Calculated properties

r2SCAN run on tetragonal Cu₃RhPt₂ (P4/mmm) finished: N(E) within ~0.2 eV of E_F = 0.891 states/eV per atom, electron spin polarization in an energy window around E_F = -42.93 %, largest local magnetic moment (spin contribution) = 0.940 μ_B, intraband plasma frequency ω_p (isotropic average) = 6.247 eV, intraband plasma frequency ω_p (E ∥ ab) = 6.672 eV, c-axis unscreened plasma energy = 5.295 eV
TM run on Be5Se2Te3 (I-4m2) finished: effective mass of electrons = 0.40 m0
LDA run on orthorhombic Ru₃AlTa (Cmcm) finished: volume per atom = 14.0 Å³ per atom
r2SCAN run on tetragonal CZTS (I4̄2m) finished: a = 5.404 Å, c = 10.85 Å, theoretical density = 4.604 g cm⁻³, mean nearest-neighbour (NN) spacing = 2.320 Å, mean Cu–neighbor distance (4 nearest neighbors) = 2.296 Å [expt.: a = 5.427, c = 10.848 Å (kesterite, powder, X-ray diffraction), density 4.54 g/cm³ (kesterite, powder, measured density, not X-ray, direct density measurement)]
SCAN+rVV10 run on tetragonal CoTa₂ (I4/mcm) finished: volume per atom = 14.9 Å³ per atom [expt.: volume 15.49 Å³/atom (diffraction)]
HSE06 run on monoclinic TaNb₂ (C2/m) (remark: without LO-TO splitting) finished: maximum zone-center phonon frequency (no LO-TO splitting) = 192 cm⁻¹
LDA run on hexagonal AlZr₃ (P6₃/mmc) finished: N(E) within ~0.2 eV of E_F = 0.827 states/eV per atom
PBEsol run on tetragonal ordered AgCl₀.₇₅Br₀.₂₅ (I4̄2m), +1.5% axial strain in the [001] direction (remark: doubtful) finished: average ε_∞ = 4.417, mean long-wavelength refractive index = 2.102
LDA run on hexagonal CuNi₂Ru (P6̄m2), -2.25% axial strain in the [11̄00] direction finished: N(E) within ~0.2 eV of E_F = 1.094 states/eV per atom, average electron speed at the Fermi level = 3.148 10⁵ m/s
r2SCAN run on monoclinic Lu₂Li₂STe₃ (C2) (remark: doubtful) finished: m_h* (harmonic average over directions) = 1.817 m0
WC run on rhombohedral Mg₃RbCs₂H₉ (R3̄m) finished: theoretical band-gap energy = 2.65 eV
r2SCAN+D3(BJ)-ATM run on triclinic BaCl₄ (P1̄) (remark: without LO-TO splitting) finished: maximum zone-center phonon frequency (no LO-TO splitting) = 406 cm⁻¹
DD-RSH-CAM run on orthorhombic NiMgO₂ (Pmmm), -4.5% axial strain along [001] at fixed cross-section finished: theoretical band-gap energy = 5.68 eV
HISS run on Zr2TiHfN4 (P3m1) finished: volume per atom = 11.1 Å³ per atom
TM run on rhombohedral AlLuB₂O₆ (R3̄) finished: effective mass of electrons = 1.35 m0
vdW-DF3-opt1 run on hexagonal AgPd (P6̄m2) finished: volume per atom = 15.8 Å³ per atom